Calculated properties

DFT (PBEsol) predicts that MgLa2HfO6 (space group R-3, #148) has a formation energy from the elements of -3.4 eV per atom.
optPBE-vdW predicts that HfNbN2 (space group P6_3/mmc, #194) has a lowest ω_opt(Γ) (< 0 if imaginary) of 80.93 cm^-1.
DFT (PBEsol) gives Cd3Nb2O8 (space group C2/m) an electron effective mass of 0.67 m_0.
PET-OMAD-S (machine-learned potential) gives Cu2AlBS4 (space group I-4) a lattice thermal conductivity at room temperature, averaged over x, y and z of 6.164 W/(m K), a κph(300 K) perpendicular to the c axis of 5.880 W/(m K), a lattice thermal conductivity κL along c at room temperature of 6.732 W/(m K) and a mean κ_lat of the monoisotopic crystal at room temperature of 6.211 W/(m K).
DFT (r2SCAN) predicts that Ta4C3Si (space group Pmm2, #25) (lattice parameters set to Mo4C3Si values) has an average DOS within approximately ±0.2 eV of the Fermi level of 0.604 states/eV per atom.
SG4 gives FeSi2 (space group P4/mmm) a lowest ω_opt(Γ) (< 0 if imaginary) of 229.3 cm^-1.
HISS+SOC gives MgZn2Se3 (space group P-4m2) a computed Eg^dir of 2.992 eV.
DFT (PBEsol) gives LaAl (space group Pm-3m, #221) a compression modulus of 55 GPa.
hybrid DFT (HSE06) predicts that LaRu2Ge2 (space group I4/mmm, #139) has a lowest ω_opt(Γ) (< 0 if imaginary) of 105.2 cm^-1.
SCAN gives RbScSe2 (space group P-3m1, #164) a computed Eg^dir of 2.105 eV.
Experiment gives Ga3P2Sb (alloy, F-43m) a band gap of 1.65 eV (film). hybrid DFT (HSE06) predicts that Ga3P2Sb (space group I-4m2, #119) (+1.6% biaxial strain parallel to (001)) has a computed bandgap of 1.2 eV.
PET-OMAD-S (machine-learned potential) gives Mg2SSe (space group I-42d, #122) a compression modulus of 50 GPa.
DFT (PBEsol) predicts that Nb2PdSi2 (space group Immm, #71) has a lowest ω_opt(Γ) (< 0 if imaginary) of 110.5 cm^-1.
Experiment gives FePt3 (disordered fcc, Fm-3m) a saturation moment per atom of 1 μB (disordered by cold working, low temperature). TASK predicts that L12 FePt3 (space group Pm-3m) (remark: not the ground state) has a total magnetic moment per atom of 1.2 μB/atom.
HSE06+D3(BJ) predicts that LuClI2 (space group P2_1/m, #11) has a Voigt–Reuss–Hill shear modulus of 9.40 GPa, a Young's modulus (Voigt–Reuss–Hill average) of 24.26 GPa, an ω_max(Γ) of the simulation cell of 238.0 cm^-1 and a polycrystalline Poisson's ratio ν (Hill average) of 0.291.
r2SCAN+D3(BJ)-ATM gives Rb2AuCuSe2 (space group C2/m, #12) (lattice parameters set to Cs2AuCuSe2 values) a static dielectric constant of 9.
DFT (r2SCAN) predicts that Tl3BiTe4 (space group I4/mmm, #139) has a V/N of 34 A^3/atom.
DFT (r2SCAN) predicts that TiNb2Si6 (space group C222, #21) has a V/N of 14 A^3/atom.
hybrid DFT (HSE06) predicts that LaZrPd2Sb2 (space group P-3m1) has a lowest ω_opt(Γ) (< 0 if imaginary) of 56.99 cm^-1.
SevenNet-0 (machine-learned potential) predicts that Ba2ZrTiO6 (space group Fm-3m, #225) has a formation energy from the elements of -3.2 eV per atom.
DFT (LDA) gives InAl2PAs2 (space group P3m1) a formation energy from the elements of -0.4 eV per atom.
DFT (r2SCAN) gives Nb2IrCu (space group P4/mmm, #123) a V/N of 15 A^3/atom.
DFT (PBEsol) predicts that MgZn2F6 (space group P-31m, #162) (at a pressure of 8 GPa) has a computed Eg^dir of 4.993 eV.
DFT (PBEsol) gives CsRbCdSnCl6 (space group R3, #146) a formation energy from the elements of -1.5 eV per atom.